Simulation summary

HfTi2Mo3N6 (P3m1)
functional: r2SCAN
volume: 10 A^3/atom

Ga1 Ge2 S5 Sc1 (P3m1), 4 GPa
functional: LDA
volume: 18 A^3/atom

As1 Ga1 La1 (I-4m2), -3% (100) biaxial strain
functional: PBE+D3(BJ)
volume: 23 A^3/atom

ordered Ga0.5Al0.5Sb (F-43m)
functional: PET-OMat-S (machine-learned potential)
volume: 30 A^3/atom

AlSi2NbO8 (I-4m2)
functional: PBE
volume: 10 A^3/atom

Mo1 N2 Zr1 (R-3m), -0.75% (10-10) biaxial strain
functional: PBE
volume: 11 A^3/atom

Ge1 Pt1 Ru1 Si1 (P2_1)
functional: PBE
volume: 14 A^3/atom

Al1 N5 Sc2 Y2 (R3m)
functional: PBEsol
volume: 12 A^3/atom

Mo2 Ta1 W1 (Cmm2)
functional: MACE-MPA-0 (machine-learned potential)
volume: 16 A^3/atom

C5 Ge1 Si5 Sn1 (P3m1)
functional: MACE-MPA-0 (machine-learned potential)
volume: 13 A^3/atom

SrAgSF (P4/nmm), -2.4% uniaxial strain along [001]
functional: PET-OMAD-S (machine-learned potential)
volume: 18 A^3/atom

Hf2 Mo1 Si4 Ti1 (Pmmm), 12 GPa
functional: PBE
volume: 15 A^3/atom

Ge1 Si11 (Pmm2)
functional: GFN1-xTB (tight binding)
volume: 22 A^3/atom

B6N5As (Cm)
functional: PBEsol
volume: 7 A^3/atom

InAlPAs (P3m1)
functional: PBEsol
volume: 24 A^3/atom

IrCo3GeSi3 (R3), at 1.5 GPa
functional: PBEsol
volume: 12 A^3/atom

Se1 Zn1 (P6_422)
functional: PBEsol
volume: 20 A^3/atom
measured: Se1 Zn1 (F-43m): volume = 22.55 Å³/atom (diffraction)

Si3GeN4SeO (P1), P1 order with 42% unlike pairs
functional: PBEsol
volume: 13 A^3/atom

infinite-layer CaCuO2, -4.5% (100) biaxial strain
functional: PET-MAD-S 1.6 (machine-learned potential)
volume: 11 A^3/atom

Co (Fm-3m)
functional: PBE
volume: 11 A^3/atom
measured: volume = 11.13 Å³/atom (291 K, diffraction)

θ-Al2O3 (C2/m)
functional: PBE
volume: 10 A^3/atom
measured: volume = 9.37 Å³/atom (diffraction)

As1 B1 Ga1 N1 (Pmm2)
functional: LDA
volume: 13 A^3/atom

Cu2 S2 Tl1 (I4/mmm)
functional: LDA
volume: 18 A^3/atom
measured: volume = 19.09 Å³/atom (diffraction)

Bi8Te9 (R-3m), +1.5% biaxial strain in the (0001) plane
functional: GFN1-xTB (tight binding)
volume: 31 A^3/atom
measured: unstrained Bi8Te9 (R-3m): volume = 34.02 Å³/atom (diffraction)

Zr3Mo3C2N4 (P-3m1)
functional: r2SCAN+D3(BJ)-ATM
volume: 12 A^3/atom

high quartz (SiO2), -1% (10-10) biaxial strain
functional: r2SCAN
volume: 14 A^3/atom
measured: unstrained SiO2 (P6222): volume = 13.23 Å³/atom (diffraction)

Re2MoO9 (P4/mmm)
functional: RPBE
volume: 14 A^3/atom

C (Cmcm)
functional: r2SCAN
volume: 6 A^3/atom
measured: C (Fd-3m): volume = 5.67 Å³/atom (293 K, diffraction)

As1 Na1 Pb1 (P4_2/mmc)
functional: PBEsol
volume: 30 A^3/atom

Al3 C4 Zr2 (P6_3/mmc)
functional: PBEsol
volume: 12 A^3/atom

Pb1 Se1 Sn1 Te1 (P4/mmm), +3% (001) biaxial strain
functional: LDA
volume: 31 A^3/atom

SnSiO4 (C2221)
functional: optB88-vdW
remark: doubtful: it relaxed to a cell whose proportions differ from the given one's by over 8%
volume: 14 A^3/atom